Computed values

monoclinic Ba<sub>4</sub>Tl<sub>3</sub>InP<sub>4</sub> (Cm) was studied in r2SCAN+D4, where its computed band gap E<sub>g</sub> equals 1.0 eV.
monoclinic Hf<sub>2</sub>PtSe<sub>3</sub>STe<sub>2</sub> (Cm) ((001)-plane biaxial strain: +3%) was studied in rVV10 (remark: doubtful: the gap is so narrow that the bands may be crossed or inverted), where its computed band gap E<sub>g</sub> equals 0.1 eV.
orthorhombic POF (Pna2<sub>1</sub>) was studied in evGW0@PBEsol, where its computed band gap E<sub>g</sub> equals 6.5 eV.
Within DFT-HSE06, monoclinic AgF<sub>2</sub> (P2<sub>1</sub>/c) ((001)-plane biaxial strain: -0.5%) is found to have a computed band gap E<sub>g</sub> of 0.0 eV. Experiment gives unstrained AgF2 (alpha-AgF2, Pbca) a band gap of 2.2 eV (ceramic, spectroscopic ellipsometry).
tetragonal SrBe<sub>2</sub>As<sub>2</sub> (I4/mmm) was studied in DFT-HSE06, where its computed band gap E<sub>g</sub> equals 1.3 eV.
orthorhombic YCoRuP<sub>2</sub> (F222) was studied in PBEsol+DMFT, where its computed band gap E<sub>g</sub> equals 0.0 eV.
Within OFR2, tetragonal Ni<sub>2</sub>Au (I4/mmm) is found to have a computed band gap E<sub>g</sub> of 0.0 eV.
Within DFT-HSE06, MoPt5 (P2/m) is found to have a computed band gap E<sub>g</sub> of 0.0 eV.
Na3TaO4 (C2/m) was studied in DFT-r2SCAN, where its computed band gap E<sub>g</sub> equals 2.9 eV.
tetragonal ordered PbS<sub>0.5</sub>Se<sub>0.5</sub> (I4<sub>1</sub>/amd) was studied in DFT-HSE06, where its computed band gap E<sub>g</sub> equals 0.8 eV. When PbS0.5Se0.5 (alloy, Fm-3m) is measured, the band gap is 0.33 eV (300 K).
Within DFT-PBEsol, cubic ordered Hf<sub>0.75</sub>Zr<sub>0.25</sub> (Pm-3m) is found to have a computed band gap E<sub>g</sub> of 0.0 eV.
Within DFT-HSE06, orthorhombic SrZrO<sub>3</sub> (Pnma) is found to have a computed band gap E<sub>g</sub> of 5.3 eV.
tetragonal SrIn<sub>2</sub> (I4<sub>1</sub>/amd) was studied in r2SCAN+SOC, where its computed band gap E<sub>g</sub> equals 0.0 eV.
orthorhombic V<sub>6</sub>Pd<sub>2</sub>CuAu (Amm2) (-3% [001] uniaxial strain) was studied in vdW-DF3-opt2, where its computed band gap E<sub>g</sub> equals 0.0 eV.
tetragonal SrGa<sub>2</sub>Po<sub>4</sub> (I422) was studied in DFT-r2SCAN (remark: doubtful: the gap is so narrow that the bands may be crossed or inverted), where its computed band gap E<sub>g</sub> equals 0.0 eV.
AgAlS2 (P-4m2) (at 1.5 GPa) was studied in r2SCAN+D3(BJ)-ATM, where its computed band gap E<sub>g</sub> equals 2.2 eV. Experimentally, AgAlS2 (chalcopyrite, I-42d) at ambient pressure has a band gap of 3.13 eV.